{"formula": "ScZr5N4", "sg": "#12", "case": "(401) facet", "xc": "DFT (PBEsol)", "surface energy [J/m2]": 2.07}
{"formula": "Hf3C2N", "sg": "#164", "case": "(10-12) facet", "xc": "r²SCAN+rVV10", "work function [eV]": 3.06}
{"formula": "ordered PbZr0.4Ti0.6O3", "sg": "#25", "xc": "HSE06 hybrid DFT", "magnetic moment [μB/atom]": 0.00}
{"formula": "TiNb3N4", "sg": "Pm-3m", "xc": "r2SCAN meta-GGA", "magnetic moment [μB/atom]": 0.00}
{"formula": "CsNaTiO3", "sg": "#63", "case": "(110) facet", "xc": "r2SCAN meta-GGA", "surface energy [J/m2]": 0.49}
{"formula": "trirutile Li2TiF6", "xc": "HSE06 hybrid DFT", "calculated least direct gap [eV]": 6.78}
{"formula": "vanadomalayaite (CaVSiO5)", "xc": "r²SCAN+U", "formation energy [eV/atom]": -3.06}
{"formula": "Tl2SnAs2O6", "sg": "#164", "xc": "r²SCAN+rVV10", "shear modulus [GPa]": 20, "Young's modulus [GPa]": 54}
{"formula": "GeSe2", "sg": "#43", "case": "H_i defect", "xc": "the study of a defect in HSE06 (with r²SCAN's lattice and size correction)", "defect's donor level by HSE06, below the conduction-band bottom [eV]": 0.84, "defect's acceptor level by HSE06, above the valence-band top [eV]": 1.71, "defect's deepest level by HSE06, from the nearer band edge [eV]": 0.84, "formation energy of interstitial H⁺ at the valence-band top, from H2 gas, by HSE06 [eV]": 0.00}
{"formula": "Gd16Bi15SbO48", "sg": "#146", "xc": "r2SCAN meta-GGA", "shear modulus [GPa]": 35, "Young's modulus [GPa]": 90}
{"formula": "Mg2GeSiN4", "sg": "Pmn21", "xc": "HSE06 hybrid DFT", "calculated band gap [eV]": 4.00}
{"formula": "Ba8CuZn7As8F8", "sg": "#119", "xc": "r²SCANh", "volume [Å³/atom]": 21.3}
{"formula": "Hg3TeSe2", "sg": "#44", "case": "(132) facet", "xc": "r2SCAN meta-GGA", "surface energy [J/m2]": 0.17}
{"formula": "Mn3Fe5", "sg": "#65", "xc": "r2SCAN meta-GGA", "shear modulus [GPa]": 59, "Young's modulus [GPa]": 151}
{"formula": "tetragonal Fe2B", "sg": "#140", "xc": "r2SCAN meta-GGA", "resistivity times mean free path [10⁻¹⁶ Ω m²]": 11.9, "resistivity times mean free path, along the best axis [10⁻¹⁶ Ω m²]": 10.5, "resistivity times mean free path, along the worst axis [10⁻¹⁶ Ω m²]": 12.8, "spin polarisation of the current, negative for the minority spin [%]": 43}
{"formula": "LaYS3", "sg": "#11", "xc": "HSE06 hybrid DFT", "calculated least direct gap [eV]": 1.54, "observed": "band gap = 2.0 eV (at an unstated temperature)"}